Calculated properties

Q: What does r²SCAN give for AgCuO2 in P63/mmc (no spin)?
A: The atomic volume is 11.7 Å3/atom.
In the lab, AgCuO2 (R-3m) shows a volume of 12.39 Å³/atom (diffraction).

Q: What does r²SCAN give for HfPdAg in #107?
A: The atomic volume is 17.6 Å3/atom.

Q: What does r2SCAN+rVV10 give for CdBr2 in #122?
A: The atomic volume is 32.6 Å3/atom.

Q: What does r²SCAN give for Ru4SiP in #26?
A: The atomic volume is 13.2 Å3/atom.

Q: What does r2SCAN+rVV10 give for LaRhGe in #59?
A: The atomic volume is 21.6 Å3/atom.

Task: estimate the r²SCAN result for BaRh2 in P63/mmc.
Answer: atomic volume 20.3 Å3/atom

Q: What does r²SCAN give for YbZn26OS26 in #1?
A: The atomic volume is 19.5 Å3/atom.

Task: estimate the r²SCAN result for Al2Mo3O12 in #148.
Answer: atomic volume 15.8 Å3/atom

Q: What does r2SCAN+rVV10 give for AgH in #216?
A: The atomic volume is 11.2 Å3/atom.

Q: What does r²SCAN give for GaHf11N12 in P3m1?
A: The atomic volume is 12.0 Å3/atom.

Q: What does r²SCAN give for KNaBa2V2O8 in #164?
A: The atomic volume is 16.1 Å3/atom.

Q: What does r²SCAN give for Y10Mg11In12O44 in #2?
A: The atomic volume is 13.5 Å3/atom.

Task: estimate the r2SCAN+rVV10 result for Pt6AuSb in Fm-3m.
Answer: atomic volume 16.0 Å3/atom

Q: What does r2SCAN+rVV10 give for PbEuTe2 in P4/mmm?
A: The atomic volume is 34.6 Å3/atom.

Task: estimate the r2SCAN+rVV10 result for ZnAl2S4 in Fd-3m.
Answer: atomic volume 17.8 Å3/atom
Measurements on ZnAl2S4 (Fd-3m) find a volume of 17.88 Å³/atom (diffraction).

Task: estimate the rev-vdW-DF2 result for Ga2SeS in #160.
Answer: atomic volume 23.4 Å3/atom

Task: estimate the r²SCAN result for ZrIrAl5 in #123.
Answer: atomic volume 17.0 Å3/atom

Q: What does r²SCAN give for MoAs in #109?
A: The atomic volume is 16.2 Å3/atom.

Task: estimate the GGA-PBE result for CsRhPtPb2 in #12.
Answer: atomic volume 30.7 Å3/atom

Task: estimate the r²SCAN result for CaAcSi2 in #59.
Answer: atomic volume 26.4 Å3/atom

Task: estimate the r²SCAN result for CsPbTeF7 in #31.
Answer: atomic volume 19.4 Å3/atom

Task: estimate the r²SCAN result for K2SnTeO6 in #146.
Answer: atomic volume 15.5 Å3/atom

Q: What does r²SCAN give for Co2FeGa in #225?
A: The atomic volume is 11.4 Å3/atom.
In experiments on Co2FeGa (Fm-3m), the volume is 11.80 Å³/atom (diffraction).

Q: What does r²SCAN give for Ba3La4O9 in R3?
A: The atomic volume is 19.8 Å3/atom.